First-principles data

Crystal; Space group; Functional; Remark; Computed electronic band gap [eV]; lab value
MgCd2WO6; C2; r2SCANh; -; 3.6; -
cubic PbPd2Gd; Fm-3m, #225; r2SCAN; -; 0.0; -
rhombohedral CuBiSe2; R-3m, #166; HSE06; -; 0.6; -
orthorhombic NbSr2O3N; Cmcm, #63; HSE06; -; 1.5; -
orthorhombic AcCsSiS4; P2_12_12_1, #19; DD-RSH-CAM with spin-orbit coupling; -; 5.0; -
cubic RhAuRb2Cl6; Fm-3m, #225; r2SCAN+rVV10; -; 0.4; -
cubic LuRb2IO6; Fm-3m, #225; DD-r2SCANH with spin-orbit coupling; -; 5.1; -
orthorhombic MgY2GeO6; Pmc2_1, #26; HSE06; -; 4.4; -
YAgSe2; P-421m; r2SCAN+rVV10; -; 1.3; -
NdMg4Te5; P-6m2; r2SCAN+rVV10; 4f levels left out; 0.0; -
LaNi5P3; Cmcm; r2SCAN+rVV10; -; 0.0; -
BaZrN2; P4/nmm; r2SCAN; -; 1.5; band gap 1.97 eV (polycrystal, optical absorption edge)
K2NiF4-type MgRb2F4; I4/mmm, #139; an optimally tuned hybrid with spin-orbit coupling; -; 11.9; -
orthorhombic Tm3SiC; Cmcm, #63; r2SCAN; 4f levels left out; 0.0; -
Nb2F9; P1; r2SCAN; -; 1.2; -
monoclinic Cs2RbKO4; C2, #5; HSE06; -; 3.5; -
rhombohedral MgYAgTe3; R3m, #160; r2SCAN; -; 1.6; -
rhombohedral Bi2Au3Rb3; R-3m, #166; HSE06; -; 1.4; -
CsSnAs; P63mc; HSE06; -; 0.7; -
orthorhombic ZnLi2O2; Pbcn, #60; HSE06; -; 4.4; -
tetragonal AlCsGeSi4; P4_2/mmc, #131; HSE06; -; 0.0; -
BiGaO3; Cm; HSE06+D3; -; 3.3; -
rhombohedral HSiBO3; R3, #146; HSE06; -; 7.9; -
rhombohedral Sc2CaK2S5; R3m, #160; HSE06; -; 1.7; -